Calculated properties

## ordered Ge$_{0.5}$Si$_{0.5}$O$_{2}$ (P2/c, #13), (001) surface plane, 4.7 Å film
HSE03 results
IP: 9.04 eV

## Ga$_{4}$Sr (I4/mmm, #139)
PBE results
V/N: 22.1 A^3/atom
measured: volume = 21.22 Å³/atom (120 K, diffraction)

## FeMnO$_{2}$ (I4$_{1}$/amd, #141), (001) surface plane, 4.5 Å film
PBEsol results
magnetic moment per atom: 2.17 μB per atom

## AlAg$_{2}$Mg (Fm$\bar{3}$m, #225), neutral Ag monovacancy, 32-atom cell
PBE results
DOS near E$_{F}$ (about ±0.4 eV): 0.247 states/eV per atom